Simulation summary

Sn-containing Ge(001) at +0.3% strain in equilibrium with a reservoir of Te at Δμ = −0.42 eV
functional: LDA
E_surf: 0.878 J m⁻²
mean value of the surface stress: -0.327 N/m
separation from the nearest phase boundary: 0.18 eV
E_seg: -0.538 eV

LiPO3 (Ama2)
functional: r²SCAN+rVV10
V/N: 13.7 Å³/atom
lab value: LiPO3 (P21/c): volume = 11.91 Å³/atom (diffraction)